Q: What does DFT (r2SCAN) give for Ni<sub>2</sub>Ga<sub>2</sub>Al (0001) in P-3m1 (treated as non-magnetic)?
A: The γ<sub>surf</sub> is 1.62 J m-2.

Q: What does HSE06, on the structure from r2SCAN+rVV10, of the electrons alone, at long wavelengths give for Sb2S3 in R-3m?
A: The HSE06 refractive index is 3.822 and the birefringence Δn calculated with HSE06 is 1.220.
Experiment gives Sb2S3 (Pnma) a refractive index of 3.308 (at 1550 nm, crystalline state, ellipsometry). Experiment gives Sb2S3 (stibnite, Pnma) a size of the birefringence of 0.22 (single crystal, at 656 nm, difference of two measured principal indices).

Task: estimate the hybrid DFT (HSE06) result for Sr<sub>3</sub>PbHf<sub>4</sub>Ge<sub>4</sub>O<sub>20</sub> in C2.
Answer: calculated band-gap energy (incl. SOC) 5.05 eV

Q: What does r2SCAN+rVV10 give for Mg<sub>3</sub>GeTe in R3m?
A: The magnetic moment per atom is 0.00 μB per atom.

Task: estimate the Meep, on r2SCAN with the gap of HSE06 result for Mg5Ag2Sb4 in I-4.
Answer: wire-grid extinction ratio (ER) at λ = 365 nm 55.0 dB and WGP transmission T (λ = 365 nm) 56 %

Q: What does r2SCAN+rVV10 give for Rb<sub>2</sub>Sn<sub>2</sub>O<sub>3</sub> in I2<sub>1</sub>3?
A: The elastic shear modulus is 17 GPa and the elastic modulus is 43 GPa.

Q: What does r2SCAN+rVV10 give for PtV<sub>2</sub>Se<sub>6</sub> (4 0 -1) in C2/m?
A: The WF is 5.37 eV.

Task: estimate the hybrid DFT (HSE06) result for CuAlTe<sub>2</sub> in I-42d.
Answer: calculated band gap 2.20 eV
Experimentally, it has a band gap of 2.06 eV.